formula  symmetry  case  functional  remark  result  experimental value
Ag16Al15BSe8S24  P1  -  r2SCANh  -  theoretical band gap with spin-orbit coupling 2.92 eV; density 4.25 g/cm³; energy above competing phases 12 meV/atom  -
orthorhombic TbCoO3  -  -  r2SCAN+rVV10  -  density 8.68 g/cm³; energy above competing phases -47 meV/atom  -
KPt5(30-31)  P6/mmm  -  r²SCAN  -  surface energy 1.29 J/m²  -
L-SbOF(001)  Pnma  -  r2SCAN+rVV10  -  surface energy 0.25 J/m²  -
Y4OsTe  Pnma  -  r2SCAN+rVV10  -  shear modulus 33 GPa; Young's modulus 84 GPa  -
SrRuO4(213)  I4_1/a  -  r²SCAN  -  surface energy 0.59 J/m²  -
M'-YTaO4(010)  -  -  r2SCAN+rVV10  -  semilocal electron affinity 3.36 eV; semilocal ionisation energy 7.92 eV  -
ZrGeTe4  Cmc2_1  -  vdW-DF3-opt2  -  magnetic moment 0.00 μB per atom  -
TlScS2  P6_3/mmc  -  r2SCANh  -  theoretical band gap 1.62 eV  band gap 1.51 eV (optical)
Sc2Mn3RhSi4  P-4m2  -  r²SCAN  -  formation energy -0.69 eV per atom  -
Ba4Pd3Cu  Pmm2  neutral Ba monovacancy  r2SCAN+rVV10  -  change of the net moment by a vacancy 0.00 μB  -
La3V2N6  I4/mmm  (001) surface, slab: large  learned potential, on a structure that it relaxed and DFT didn't  -  adsorption energy of O by a learned potential, on a structure that it relaxed and DFT didn't 0.218 eV  -
LiHgAsO4(210)  Pnma  -  r²SCAN  perhaps lowered by a distortion  surface energy 0.50 J/m²  -
ThRh5As2  Immm  -  r²SCAN  -  theoretical band gap 0.00 eV  -
Sc2ZnGe2  P4/mbm  -  r²SCAN  -  magnetic moment 0.00 μB per atom  -
PrAg3Te3  R-3  -  r²SCAN  4f levels left out  theoretical least direct gap 1.45 eV  -